Computed values

1. Ti3S2Se2Te2 (P3m1): rev-vdW-DF2 density of electronic states g(E) within roughly 0.2 eV on either side of the Fermi level 0.420 states/eV per atom
2. Cu3Ta5 (P4/mmm, no. 123): r2SCAN average volume per atom 16 Å^3/atom
3. GaAuNb (P-6m2, no. 187): PBEsol θD from the mean sound velocity 320.6 K
4. ordered Sr0.25Ca0.75Po (Pm-3m, no. 221), (110) biaxial strain, ε = +1.5%: PBEsol theoretical smallest valence-to-conduction band gap at the same k-point 1.235 eV
5. Sn3MgS4 (R-3m, no. 166): r2SCAN single-crystal elastic constant C33 99.48 GPa, single-crystal elastic constant C44 44.95 GPa, Poisson's ratio (Hill) 0.282, polycrystalline longitudinal sound velocity 4.802 km s⁻¹, S-wave velocity of the polycrystalline material 2.647 km s⁻¹, θD from the mean sound velocity 309.1 K
6. Pt5ScSb (P4/mmm, no. 123), pressure: 4.5 GPa: SCAN+rVV10 density of electronic states g(E) within roughly 0.2 eV on either side of the Fermi level 0.176 states/eV per atom
7. Zn13Mn (C2/m, no. 12): PBEsol+SOC magnetic moment 0.1 μB per atom
8. In2B2PAs3 (Cm, no. 8): GAM formation enthalpy 0.4 eV/atom
9. NbTaMn4O9 (P3c1, no. 158): r2SCAN formation enthalpy -2.5 eV/atom
10. ordered BaZnSe1.5S0.5 (P1, no. 1): SCAN+rVV10 (remark: doubtful: it includes the strain energy of another functional's geometry) energy per atom referenced to the Pm atomic arrangement 1.786 meV per atom
11. HfAu2BaS4 (I222, no. 23): r2SCAN formation enthalpy -1.3 eV/atom
12. Pt8Fe3 (C2/m, no. 12): r2SCAN formation enthalpy -0.3 eV/atom
13. Ga5N4P (R3m, no. 160): PET-MAD-S 1.6 (machine-learned potential) bulk modulus K 153 GPa
14. Mo5TiGe2 (P-4m2, no. 115): r2SCAN theoretical band gap 0.0 eV
15. AlMn (Imma, no. 74), magnetic ordering: ferromagnetic: r2SCAN (remark: doubtful: it includes the strain energy of another functional's geometry) formation enthalpy -0.2 eV/atom [observed: AlMn (phase not stated): formation enthalpy = -43.4 kJ/mol]
16. Ag4Mg6Ba (P-6m2, no. 187), shear strain of +4.5% between the [11-20] and [0001] directions: MACE-MPA-0 (machine-learned potential) strain energy Es 3.483 meV per atom, τ_shear 1.060 GPa
17. Cu2GeSe3 (Cc, no. 9): r2SCAN average volume per atom 22 Å^3/atom [observed: volume = 21.48 Å³/atom (293 K, diffraction)]
18. AuSrSe2 (C2/m, no. 12): r2SCAN-L (remark: doubtful: the cells may differ in a second way, such as a distortion that only some of them made, so their differences needn't come from the stated change) formation enthalpy -0.9 eV/atom
19. CrTa2 (I4/mmm, no. 139): r2SCAN density of electronic states g(E) within roughly 0.2 eV on either side of the Fermi level 1.118 states/eV per atom, mean magnitude of the group velocity on the Fermi surface 3.808 10⁵ m/s, GH 35.60 GPa, VRH-averaged elastic modulus E 101.3 GPa, single-crystal elastic constant C11 343.4 GPa, single-crystal elastic constant C12 152.4 GPa
20. α-AgGaO2 (R-3m), +0.75% biaxial strain in the (0001) plane: HSE06 strain perpendicular to the (0001) plane -0.253 %
21. SnZn2SSe2 (Imm2, no. 44): LAK theoretical band gap 0.0 eV
22. BiGd4SbS4 (P4/mmm, no. 123): HSE06 theoretical band gap 0.0 eV
23. Al4NiPtRu2 (P4mm, no. 99): PET-OMat-S (machine-learned potential) lowest Γ-point phonon frequency excluding acoustic modes (imaginary reported as negative) 75.19 cm^-1
24. VTi3S4Te4 (P3m1), on the lattice of VSn3S4Te4: rMS-RPBEl highest spin moment of any atom 1.533 μ_B